DFT results

Calculations on 1T-HfS2 in P-3m1, trigonal with PBE+D3(BJ) yield a C44 of 12.10 GPa and a Voigt-Reuss-Hill Poisson ratio ν_VRH of 0.209.

With LDA, we obtain for the (100) facet of VIrO4 in Cmmm, orthorhombic (d_slab = 9.4 Å) a work function Φ of 6.21 eV.

Calculations on BeFeCoSi in F-43m, cubic with SevenNet-0 (machine-learned potential) yield a lowest Γ-point phonon frequency excluding acoustic modes (imaginary reported as negative) of 120.4 cm⁻¹.

With MACE-MPA-0 (machine-learned potential), we obtain for CsRbK2Nb4O12 in I4/mmm, tetragonal a θD^el of 611.4 K.

Calculations on A15 Nb3In with PET-MAD-S 1.6 (machine-learned potential) yield a ΔHf of -0.06 eV per atom.

Calculations on Hf2ZrSnO8 in Pm, monoclinic with LAK yield a hole conductivity effective mass (directional harmonic mean) of 1.520 m_0.

Calculations on C40 CrSi2 in P6222, hexagonal with PBE yield an atomic volume of 11.9 A^3/atom. Experiment gives it a volume of 12.02 Å³/atom (diffraction).

Calculations on an isolated sheet of WMoS4 in Cm, monoclinic (N = 2 layers) with PBE (remark: doubtful) yield a VBM depth below vacuum of 5.37 eV.

With r2SCAN+D3(BJ), we obtain for I substituting for S in HfSTe in P3m1 (1 in 9) (remark: doubtful) a density of states within about 0.4 eV of the Fermi energy of 0.195 states/eV per atom.

Calculations on the (0001) facet of β-Si3N4 in P63/m, hexagonal (d_slab = 7.3 Å) with RPBE yield a VBM depth below vacuum of 5.67 eV.

With rev-vdW-DF2, we obtain for WSeTe in P-3m1, trigonal an atomic volume of 23.1 A^3/atom.

With PBEsol+D3(BJ), we obtain for an isolated sheet of Bi2Sb2SeTe5 an EA of 4.50 eV.

With HSE06@PBE, we obtain for an isolated sheet of 3R-MoS2 in R3m, rhombohedral (N = 5 layers) a theoretical Eg of 1.30 eV.

With PW91, we obtain for BAs in P3m1, trigonal an electron effective mass m* of 0.34 m_0.

Calculations on NiCuZn2 in Pmmm, orthorhombic with PBEsol yield a cell length a of 2.638 angstrom, a b-axis length of 3.404 angstrom and a unit-cell edge length c of 5.292 angstrom.

Calculations on LiSr3AsO6 in R-3c, rhombohedral with PBEsol+D3 yield an electron effective mass m* of 0.44 m_0.

With LDA, we obtain for P substituting for C (next to 4 Si) in GeSi2C2Sn in P3m1 (1 in 8) a density of states within about 0.4 eV of the Fermi energy of 0.126 states/eV per atom.

Calculations on Ti2GaSeS2 in C2 with MACE-MPA-0 (machine-learned potential) yield an atomic volume of 16.8 A^3/atom.

Calculations on monoclinic NaOH with PBEsol yield a cell length a of 3.407 angstrom, a b-axis length of 3.371 angstrom, a unit-cell edge length c of 5.655 angstrom, a crystallographic density Dx of 2.139 g/cm3, a mean nearest-neighbour distance of 1.419 angstrom and a conventional unit-cell parameter β of 107.0 deg. As measured, NaOH (Cmcm) has a density of 2.03 g/cm³.

Calculations on a neutral vacancy on the S sublattice (site 2 of 4) in Mo4S4SeTe3 in P3m1, trigonal (36 atoms per supercell, pure elements as reference) with PBE+D3(BJ) yield a formation energy of 3.66 eV.

Calculations on the (110) facet of CrFeRh2 in Pmmm, orthorhombic (d_slab = 4.2 Å) with r2SCAN+rVV10 yield a total magnetic moment per atom of 1.69 μB per atom.

Calculations on the (001) facet of HfTa2Si6 in C222, orthorhombic (d_slab = 6.6 Å) with r2SCAN yield a density of states within about 0.2 eV of the Fermi energy of 0.747 states/eV per atom.

Calculations on the (0001) surface of hcp Rh in P63/mmc (4.3 Å film) with PBEsol yield a mean nearest-neighbour distance of 2.614 angstrom, a geometric slab thickness excluding atomic radii of 2.100 angstrom and a shortest interatomic distance of 2.614 angstrom.

With PBEsol, we obtain for BaPbSSe in R3m, rhombohedral a theoretical largest Eg near the Fermi energy of 1.517 eV and a theoretical HOMO-LUMO energy gap ΔEHL of 1.517 eV.